DFT results

Crystal, Symmetry, Case, experiment, Theory, Remark, Result
Co2Ni, P-3m1, "(0001) surface plane, film thickness 12.0 Å", -, DFT-PBEsol, -, magnetic moment per atom 1.3 Bohr magnetons per atom
HfTe2, P-3m1, "V_Te (q = 0) center, 27-atom host supercell, Hf-rich regime", -, PET-MAD-S 1.6 (machine-learned potential), doubtful: it includes the strain energy of another functional's geometry, formation enthalpy 1.3 eV
Janus PtSSe, -, "I_S center, 1 of 9 replaced", -, optB88-vdW, doubtful: it includes the strain energy of another functional's geometry, substitution energy E_sub 1.0 eV
Mg2In3AlO8, R-3m, "V_In (q = 0) center, 28-atom cell, chemical potentials of the pure elements", -, WC, doubtful: it includes the strain energy of another functional's geometry, formation enthalpy 8.3 eV
ZrVSi, P4/nmm, -, volume = 16.41 Å³/atom (diffraction), PET-OMat-S (machine-learned potential), -, volume per atom 16 Å³ per atom
ordered W0.5Mo0.5Si2, I41/amd, "(0 0 1) surface plane, film thickness 15.6 Å", -, DFT-PBEsol, -, E_surf 2.7 J/m2
ordered GaTe0.5Se0.5, P3m1, "2D slab, N = 4 layers", "GaTe0.5Se0.5 (alloy, monoclinic, C2/m): band gap = 1.8 eV (nanostructure, photoluminescence)", HSE06@PBE, -, calculated lowest direct bandgap 1.224 eV
Au3Bi, Pmmn, "(100) surface, 4.6 Å film", -, MS2, -, work function 5.1 eV
Sb4Te3Se3, P1, -, -, vdW-DF-C09, -, calculated energy gap between occupied and unoccupied states 0.071 eV
WP, P-6m2, "(11-20) surface plane, film thickness 9.6 Å", -, MACE-MPA-0 (machine-learned potential), -, E_surf 2.2 J/m2
NaCu2, Fd-3m, -, -, AM05, -, mean density of states in a window of roughly ±0.4 eV centred on E_F 0.275 states/eV per atom
theta-Al2O3, -, "(1 0 0) surface plane, film thickness 17.4 Å", Al2O3 (phase not stated): electron affinity = 1.92 eV, DFT (LDA), -, CBM depth below vacuum 3.1 eV